First-principles data

We ran HSE06 hybrid DFT on the Al_Ge defect (site 5 of 8) in ordered GeS0.375Se0.5Te0.125 (Pm, monoclinic) (substituted fraction x = 1/16) and found that its theoretical widest gap near the Fermi level is 0.635 eV and its theoretical gap between filled and empty levels is 0.000 eV. When ZrGeSiN4 (I212121, orthorhombic) is calculated with DD-r2SCANH, the theoretical widest gap near the Fermi level is 4.088 eV and the theoretical gap between filled and empty levels is 4.088 eV. We ran DFT-LDA on the Sb_Te defect (next to 4 Zn) in Zn4Mg2Se3Te3 (Cm, monoclinic) (substituted fraction x = 1/9) and found that its theoretical widest gap near the Fermi level is 0.756 eV and its theoretical gap between filled and empty levels is 0.000 eV. We ran HSE06 hybrid DFT on a neutral Ge-on-Mn antisite in MnGeO3 (Cmcm) (30-atom cell) (remark: not the ground state) and found that its theoretical widest gap near the Fermi level is 2.719 eV, its theoretical gap between filled and empty levels is 2.719 eV, its net spin moment of the cell is 25 μB and its largest spin moment on one atom is 4.596 μB. When K2UO4 (I4/mmm) is calculated with GGA-PBEsol, the theoretical widest gap near the Fermi level is 2.004 eV and the theoretical gap between filled and empty levels is 2.004 eV. Experiment gives NbLaO4 (monoclinic fergusonite, C2/c) a band gap of 4.35 eV (powder, UV-vis diffuse reflectance). When NbLaO4 (P21, monoclinic) is calculated with GGA-PBEsol, the theoretical widest gap near the Fermi level is 2.983 eV and the theoretical gap between filled and empty levels is 2.983 eV. When undoped ZnSiP2 (chalcopyrite, I-42d) is measured, the band gap is 2.1 eV. When the Br_P defect in chalcopyrite ZnSiP2 (I-42d, tetragonal) (substituted fraction x = 1/16) is calculated with HSE06 hybrid DFT, the theoretical widest gap near the Fermi level is 1.046 eV and the theoretical gap between filled and empty levels is 0.546 eV. When a neutral Mn-on-Sr antisite in SrB2MnO6 (R-3) (40-atom cell) is calculated with HISS, the theoretical widest gap near the Fermi level is 3.584 eV, the theoretical gap between filled and empty levels is 3.584 eV, the net spin moment of the cell is 17 μB and the largest spin moment on one atom is 4.665 μB. We ran HSE06 hybrid DFT on Al2CS (P-4m2, tetragonal) and found that its theoretical widest gap near the Fermi level is 1.197 eV and its theoretical gap between filled and empty levels is 1.197 eV. We ran r2SCAN0 on the Cs_Rb defect in elpasolite CrNaRb2F6 (substituted fraction x = 1/6) and found that its theoretical widest gap near the Fermi level is 7.513 eV, its theoretical gap between filled and empty levels is 7.513 eV, its net spin moment of the cell is 9 μB and its largest spin moment on one atom is 2.599 μB. When the neutral V_Se defect (site 3 of 3) in FeAg2GeSe4 (Pmn21, orthorhombic) (32-atom supercell) is calculated with PBE0, the theoretical widest gap near the Fermi level is 1.512 eV, the theoretical gap between filled and empty levels is 1.512 eV, the net spin moment of the cell is 0.000 μB and the largest spin moment on one atom is 3.483 μB. When the neutral V_O defect in RuBaSbO6 (P312, trigonal) (27-atom supercell) is calculated with HSE06 hybrid DFT (remark: doubtful), the theoretical widest gap near the Fermi level is 0.953 eV. In experiments on undoped InAgS2 (chalcopyrite, I-42d), the band gap is 1.9 eV (298 K, low-temperature form). We ran HSE06 hybrid DFT on the Rh_Ag defect in tetragonal InAgS2 (x_Rh = 12.5%) and found that its theoretical widest gap near the Fermi level is 0.885 eV, its theoretical gap between filled and empty levels is 0.000 eV, its net spin moment of the cell is 2 μB and its largest spin moment on one atom is 1.444 μB. We ran r2SCAN meta-GGA on the Zn_Cu defect in Cs4Cu2SbBi (Amm2, orthorhombic) (substituted fraction x = 1/8) and found that its theoretical widest gap near the Fermi level is 0.760 eV and its theoretical gap between filled and empty levels is 0.114 eV. We ran HSE06 hybrid DFT on the neutral V_Ba defect in Cr2ZnBaO8 (R-3, rhombohedral) (48-atom supercell) and found that its theoretical widest gap near the Fermi level is 3.267 eV, its theoretical gap between filled and empty levels is 0.017 eV, its net spin moment of the cell is 2 μB and its largest spin moment on one atom is 0.173 μB. We ran Hartree-Fock on the Ga_In defect in orthorhombic InLaO3 (substituted fraction x = 1/8) and found that its theoretical widest gap near the Fermi level is 12.66 eV and its theoretical gap between filled and empty levels is 12.66 eV.